W3Hf4MoSi8 (space group No. 6) was studied in MACE-MPA-0 (machine-learned potential) (remark: doubtful: it relaxed to a cell whose proportions differ from the given one's by over 8%), where its volume equals 16 Å³ per atom. Within PBE, TaRu3 (space group No. 221) (in the unit cell of TaCo3) is found to have a mean distance to the nearest neighbour of 2.569 Å and a mean distance from the Ru site to its 12 nearest neighbours of 2.569 Å. ordered NiP0.5As0.5 (space group No. 12) (pressure: 6 GPa) was studied in PBEsol, where its lattice constant a equals 11.38 Å, its lattice constant b equals 3.460 Å, its lattice constant c equals 5.988 Å, its density equals 7.354 g/cm³, its mean distance to the nearest neighbour equals 2.274 Å and its shortest distance from Ni to its first shell of neighbours equals 2.230 Å. RbSr2AsI2 (space group No. 187) was studied in PBEsol, where its mean electron effective mass equals 0.22 electron masses. Ni6GaAl (space group P4/mmm) (+3% biaxial strain in the (001) plane) was studied in PBEsol, where its lattice constant a equals 3.629 Å, its lattice constant c equals 6.765 Å, its density equals 8.367 g/cm³, its mean distance to the nearest neighbour equals 2.480 Å, its shortest distance from Ga to its first shell of neighbours equals 2.480 Å and its longest distance from Ga to its first shell of neighbours equals 2.566 Å. fcc Al was studied in PET-MAD-S 1.6 (machine-learned potential), where its longitudinal speed of sound in a polycrystal equals 6.669 km/s, its transverse speed of sound in a polycrystal equals 3.334 km/s and its elastic Debye temperature equals 442.5 K. In experiments on Al (Fm-3m), the longitudinal speed of sound is 6.42 km/s (polycrystal, 295 K), the transverse speed of sound is 3080 m/s (mean value) and the Debye temperature is 375 K. zinc-blende CdS (space group No. 216) (+3% biaxial strain parallel to (001), zero out-of-plane strain) was studied in PBE0, where its computed band gap equals 2.3 eV. When unstrained CdS (F-43m) is measured, the band gap is 2.5 eV. Within MEAM (force field), Fe2CoNi (space group No. 123) (+0.5% equibiaxial strain in (001)) is found to have an energy relative to the unstrained cell of 0.195 meV/atom and a mean in-plane stress, positive in tension of 0.547 GPa.